NbCrSr2O6 (space group C2/m) by DFT (PBEsol) (remark: not the ground state) -> average volume per atom 12.0 Å3/atom
Bi3Sb2Se (space group P-3m1) by BEEF-vdW -> average volume per atom 32.4 Å3/atom
HfGe (space group Fm-3m) by DFT (PBEsol) -> compression modulus 127 GPa
RhV4 (space group I4/m), keeping the Ta4Rh lattice by HSE06 hybrid DFT -> calculated bandgap energy 0.00 eV
Bi2BaS4 (space group Cmcm) by DFT (PBEsol) -> transverse sound velocity v_t of the polycrystalline aggregate 1.972 km s⁻¹, Debye temperature from elastic constants 220.0 K
chalcopyrite AlCuS2, uniaxial [001] strain of +1% by mBEEF -> average volume per atom 18.5 Å3/atom; vs lab value: unstrained AlCuS2 (I-42d): volume 18.57 Å³/atom (diffraction)
HfZrAuCu (space group Cmm2) by BEEF-vdW -> density of states within about 0.4 eV of the Fermi energy 0.538 states/eV per atom
Sr3Na3AsSb2 (space group P-62m), P = 1.5 GPa by PET-OMat-S (machine-learned potential) -> lowest ω_opt(Γ) (< 0 if imaginary) 86.23 cm⁻¹
ordered In0.75Ga0.25S (space group Cmcm) by HSE06 hybrid DFT -> average volume per atom 26.9 Å3/atom
InTlS (space group P3m1) by DFT (PBEsol) (remark: doubtful) -> density of states within about 0.4 eV of the Fermi energy 0.268 states/eV per atom
CdPt2B (space group P-3m1) by DFT-LDA -> calculated bandgap energy 0.00 eV
HfNbRuZn (space group I4/mmm) by optB86b-vdW -> calculated bandgap energy 0.00 eV